Calculated properties

r2SCAN+rVV10 run on orthorhombic ordered CrSBr0.5Cl0.5 [Pmm2] finished: magnetic moment = 1.00 μB per atom
r2SCAN+rVV10 run on V2Te2I [P3m1] finished: formation enthalpy = -0.53 eV atom⁻¹
r2SCAN+rVV10 run on orthorhombic CsMgPdF5 [Cmcm] finished: formation enthalpy = -2.72 eV atom⁻¹
r2SCAN+U+V run on FeClF2 [P42/mnm], element: Fe finished: average U value from linear response theory with r²SCAN = 4.40 eV, r2SCAN linear-response inter-site V averaged over the ligands = 0.52 eV
r2SCAN linear response run on tetragonal Mn2OSe [P-4m2], transition: Néel finished: paramagnetic Curie temperature θp from linear-response theory = -1464 K, energy width of the spin-wave dispersion from a linear-response (LR) calculation = 113 meV, magnon velocity from linear response = 40.8 km s⁻¹
PBEsol run on monoclinic copper difluoride finished: bandwidth W of the frontier d manifold = 1.40 eV, largest hopping integral in the frontier d bands = 0.131 eV, effective lattice dimensionality set by the strong intersite hopping amplitudes = 2, variation in orbital energy among the frontier d orbitals = 0.00 eV
r2SCAN run on AgCuF4 [P21/c] finished: formation enthalpy = -1.58 eV atom⁻¹
r2SCAN run on orthorhombic Y2ScPt3 [Immm] finished: magnetic moment = 0.00 μB per atom
r2SCAN run on HfMoCr [Imma], no spin finished: ρ = 11.09 g/cc, cohesive energy per atom = 5.17 eV atom⁻¹, D(EF) = 0.52 per eV per atom
r2SCAN run on monoclinic BiB2AsO6 [Pc] finished: formation enthalpy = -1.90 eV atom⁻¹
r2SCAN+U run on monoclinic FeTi2O4 [C2/c] finished: maximum local magnetic moment = 3.33 μ_B, μ_0M_s = 0.29 T
r2SCAN run on cubic ThPdSn [F-43m] finished: formation enthalpy = -0.95 eV atom⁻¹
r2SCAN run on Yb2Al3Sn3 [Pmmm] finished: D(EF) = 0.50 per eV per atom
r2SCAN run on hexagonal MnPd3 [P63/mmc] finished: ρ = 10.41 g/cc, cohesive energy per atom = 4.22 eV atom⁻¹, D(EF) = 0.802 per eV per atom
r2SCAN run on rhombohedral Na2LiTlF6 [R-3] finished: formation enthalpy = -2.62 eV atom⁻¹
PBE run on HfNb2O7 [P63/mmc] finished: magnetic moment = 0.00 μB per atom
r2SCAN run on triclinic KMoSe2 [P-1] finished: ρ = 4.77 g/cc, decomposition energy (negative if stable) = 152 meV atom⁻¹, cohesive energy per atom = 3.68 eV atom⁻¹
PBEsol run on zircon-type ytterbium vanadate finished: energy to promote an f electron to empty band states (Hubbard-I limit) = 7.1 eV
r2SCAN run on hexagonal titanium monosulphide [P-6m2] finished: volume = 14.8 Å3/atom; vs observed: TiS (R-3m): volume 14.86 Å³/atom (diffraction)
r2SCAN+U+rVV10 run on tetragonal spinel CoV2O4 finished: ρ = 5.03 g/cc, decomposition energy (negative if stable) = -45 meV atom⁻¹; vs observed: CoV2O4 (Fd-3m): density 4950 kg/m³
HSE06 run on ThSnI6 [P-31c] finished: theoretical smallest direct gap = 2.64 eV
r2SCAN run on LiFe6PdN2 [Cmme] finished: volume = 11.1 Å3/atom
HSE06 run on orthorhombic Ba2ZnF6 [Cmce] finished: magnetic moment = 0.00 μB per atom
r2SCAN run on MgCuAs [P63mc] finished: magnetic moment = 0.00 μB per atom